DFT results

[HSE06 hybrid DFT] ordered Al₀.₅Ga₀.₅N [No. 156]: cell volume per atom = 9 Å^3/atom
[DFT (PBEsol)] Ag2CdSnTeS2Se [Cm], +1.2% uniaxial strain along [010]: cell volume per atom = 27 Å^3/atom
[rev-vdW-DF2] W₂TiMoS₈ [No. 156], (0001)-plane biaxial strain: -0.8%: cell volume per atom = 18 Å^3/atom
[SG4] In₃Al₃As₂Sb₄ [No. 156]: cell volume per atom = 30 Å^3/atom
[SevenNet-0+D3(BJ) (machine-learned potential)] LiTaO2 [P63/mmc]: cell volume per atom = 9 Å^3/atom
[DFT-LDA] SbGaO₃ [No. 8]: cell volume per atom = 12 Å^3/atom
[rVV10] C₁₆H₂₂O₈ [No. 2], under 1 GPa pressure (remark: doubtful: the cell isn't fully relaxed): cell volume per atom = 9 Å^3/atom [experiment: C16H22O8 (P-1) at ambient pressure: volume = 9.77 Å³/atom (293 K, diffraction)]
[r2SCAN meta-GGA] TaGeNi12Ga2 [I4/mmm]: cell volume per atom = 11 Å^3/atom
[HSE06 hybrid DFT] NaClF [No. 139]: cell volume per atom = 18 Å^3/atom
[r2SCAN meta-GGA] D019 Ni₃In, under 12 GPa pressure: cell volume per atom = 12 Å^3/atom
[EAM (force field)] Pt₇Pb [No. 225], (110)-plane biaxial strain: +2%: cell volume per atom = 17 Å^3/atom
[MACE-MPA-0 (machine-learned potential)] Mg₃TaSe₄ [No. 65]: cell volume per atom = 20 Å^3/atom